DFT results

Sr3(BO3)P (space group P63/mmc); HSE; calculated band gap: 2.91 eV
Nb4CaO6 (space group P4/mmm, #123); r²SCAN; mean atomic volume: 12.6 Å^3/atom
Ti3InN2 (space group P63/mmc, #194); linear response in r2SCAN; EPC constant λ: 0.66
Fe5Si2B (space group I4/mcm, #140); r²SCAN; calculated band gap: 0.00 eV
W4VO12 (space group Fmm2, #42); r2SCAN+U (remark: the magnetic order is undecided); maximum local magnetic moment: 1.76 Bohr magnetons; saturation magnetic polarisation Js: 0.00 T; absolute spin polarisation at the Fermi level: 0.00 %; lowest energy among non-FM spin configurations, referenced to FM: -2 meV per magnetic atom
Ba2TiOF6 (space group C2/m); r2SCAN+U+rVV10; mean atomic volume: 14.6 Å^3/atom; vs experiment: Ba2TiOF6 (Cc): volume = 15.49 Å³/atom (diffraction)
V2Ba3O8 (space group R-3m, #166); a photodiode's simulation (drift-diffusion, with HSE06's gap and AMSET on r2SCAN's bands); η × f_3dB: 0.00 GHz; QE at 248 nm: 0.00 %
ZnCu2GeSeS3 (space group Cm, #8); Boltzmann equation in r2SCAN; wave-like tunneling fraction of the lattice thermal conductivity at 300 K from the Boltzmann transport equation with r2SCAN: 1.78 %; anisotropy factor κ_lat(max)/κ_lat(min) at T = 300 K from the BTE with the r2SCAN meta-GGA: 1.17; lattice contribution to the thermal conductivity along the least conducting axis at 300 K, calculated by solving the BTE with the r²SCAN functional: 6.72 W/m-K; r2SCAN average phonon linewidth-to-frequency ratio at 300 K: 2.4 %; average lattice thermal conductivity at 300 K (r2SCAN): 7.14 W/m-K
ScTi2Al5 (space group P4/mmm); GGA-PBEsol; mean atomic volume: 16.5 Å^3/atom
AuPt2(01-12) (space group P-3m1, #164); r²SCAN; work function Φ: 5.37 eV
olivine Co2SiO4(101); r²SCAN; specific surface energy: 1.28 J/m^2
NaCl-type ZnS; Meep, on r2SCAN with the gap of HSE06; zone efficiency of a planar lens at 633 nm: 77.9 %